Calculated properties

optB88-vdW run on orthorhombic Nb2AsP (#44), +5.4% shear, axes [100] and [010] finished: calculated VBM–CBM gap = 0.00 eV
HSE06@PBE run on In2SeS (P63mc), at 4 GPa finished: calculated VBM–CBM gap = 1.49 eV
r2SCAN+D3(BJ)-ATM run on triclinic ScInSiGeO7 (#1), +2.4% biaxial strain parallel to (001) finished: calculated VBM–CBM gap = 3.86 eV
HSE06@PBE run on rhombohedral MgZnSe2 (#160), [0001] axis strained uniaxially by -1.5% finished: calculated VBM–CBM gap = 2.60 eV
PBE0@PBE run on monoclinic In2Ga3Al3N8 (#6) finished: calculated VBM–CBM gap = 2.88 eV
PBE0 run on monoclinic La2TaNbO8 (#3), [001] axis strained uniaxially by -1% finished: calculated VBM–CBM gap = 5.82 eV
PBE0 run on trigonal Al2GaP2As (#156) finished: calculated VBM–CBM gap = 2.83 eV
DFT (PBEsol) run on HfW2O6 (C2) finished: calculated VBM–CBM gap = 0.27 eV
optB88-vdW run on tetragonal ruthenium dioxide (#136), uniaxial strain ∥ [001]: +1%, transverse dimensions constant finished: calculated VBM–CBM gap = 0.00 eV [measured: unstrained RuO2 (rutile, P42/mnm): band gap = 0 eV (metallic, no gap)]
HSE06@PBE run on PtPdSe3S (P21), +3% uniaxial strain along [010], other dimensions held finished: calculated VBM–CBM gap = 0.91 eV
PBE0@PBE run on gallium(II) sulfide, ultrathin sheet, biaxial strain ε_∥ = +3% finished: calculated VBM–CBM gap = 3.26 eV
DFT (PBEsol) run on monoclinic Pb2ZrGeN4 (#8), -3% biaxial strain parallel to (100) finished: calculated VBM–CBM gap = 1.50 eV
DFT (PBEsol) run on Ti2CN (Cmmm), +4.5% shear strain between [100] and [010] finished: calculated VBM–CBM gap = 0.00 eV
DFT (PBEsol) run on rhombohedral Hg2SSe (#166) finished: calculated VBM–CBM gap = 0.00 eV
DFT (PBE) run on rhombohedral Pb2SSe (#166) finished: calculated VBM–CBM gap = 0.32 eV [measured: PbS0.5Se0.5 (alloy, Fm-3m): band gap = 0.33 eV (300 K)]
GW (G₀W₀@PBE) run on trigonal InGa3Se3S (#156) finished: calculated VBM–CBM gap = 1.51 eV
AM05 run on TiMo7 (P2/m), +1.8% shear strain between [100] and [010] finished: calculated VBM–CBM gap = 0.00 eV
r2SCAN meta-GGA run on orthorhombic RuIn2 (#70) finished: calculated VBM–CBM gap = 0.00 eV
DFT (PBE) run on trigonal YAl2Si2 (#164), uniaxial strain ∥ [1-100]: +2.4%, transverse dimensions constant finished: calculated VBM–CBM gap = 0.00 eV [measured: unstrained YAl2Si2 (CaAl2Si2 type, P-3m1): band gap = 0 eV (a metal, no gap)]
DFT-LDA run on Al3P3N8 (P-6), at 15 GPa finished: calculated VBM–CBM gap = 0.58 eV
GW (G₀W₀@PBE) run on tetragonal aluminum arsenate (#82), keeping the AlPO4 lattice finished: calculated VBM–CBM gap = 7.68 eV
DFT-LDA run on monoclinic W2Mo2S5Te3 (#8), biaxially strained by +1.5% in the (010) plane, cell otherwise fixed finished: calculated VBM–CBM gap = 0.94 eV
HSE06@PBE run on GeZrO4 (P21/m), +2% uniaxial strain along [010] finished: calculated VBM–CBM gap = 5.53 eV
DFT-LDA run on tetragonal ZnSnO2 (#129), P = 8 GPa (remark: doubtful: the gap is so narrow that the bands may be crossed or inverted) finished: calculated VBM–CBM gap = 0.11 eV